We ran DFT (PBEsol) on Rb2Al3 (I4/mmm) and found that its volume is 31.6 Å³/atom.
When Ag6Cu3Al2In (C2/m) is calculated with DFT (PBEsol), the volume is 15.4 Å³/atom.
Experimentally, LiC2HO2 (P-1) has a volume of 9.79 Å³/atom (120 K, diffraction). We ran HSE06 hybrid DFT on LiC2HO2 (P-1) and found that its volume is 10.0 Å³/atom.
We ran DFT-LDA on RbMg3CdP3 (Pmm2) and found that its volume is 22.9 Å³/atom.
We ran HSE06 hybrid DFT on Mg5SSe4 (Imm2) and found that its volume is 25.5 Å³/atom.
When Cs2Rb2ZnBi2 (R-3m) is calculated with r2SCAN+SOC, the volume is 53.2 Å³/atom.
We ran r2SCAN meta-GGA on Sc2BiO2 (I4/mmm) and found that its volume is 17.1 Å³/atom.
When NbMo2WIr8Al4 (I4/mmm) is calculated with r2SCAN meta-GGA, the volume is 14.3 Å³/atom.
We ran DFT (PBEsol) on RhAsS (Pca2_1) and found that its volume is 15.9 Å³/atom.
When Sn3ZnO4 (Amm2) is calculated with SevenNet-0+D3(BJ) (machine-learned potential) (remark: doubtful: it relaxed to a cell whose proportions differ from the given one's by over 8%), the volume is 16.3 Å³/atom.
We ran vdW-DF-cx on Hg2OS (I-42d) and found that its volume is 21.4 Å³/atom.
We ran r2SCAN meta-GGA on Sc2Co3Ga (P63/mmc) and found that its volume is 14.5 Å³/atom.
We ran r2SCAN meta-GGA on Hf5ZrB3N2 (P1) and found that its volume is 14.2 Å³/atom.
We ran r2SCAN meta-GGA on MnCo2Ni4Pt (Fmm2) and found that its volume is 11.7 Å³/atom.
When TaNi3Al2 (P4/mmm) is calculated with HSE06 hybrid DFT, the volume is 12.5 Å³/atom.
We ran r2SCAN meta-GGA on CoNiV4Se8 (P-1) and found that its volume is 17.0 Å³/atom.